Simulation summary

compound  symmetry  case  theory  result  measured
Sr2ZrTiO6  I4/m, No. 87  (100) slab, film 11.4 angstroms in thickness  DFT-PBE  IP 6.0 eV  -
3R-NbSe2  -  freestanding sheet, 4-layer-thick film  rev-vdW-DF2  E_vac − E_F 5.8 eV  NbSe2 (P63/mmc): work function 5.9 eV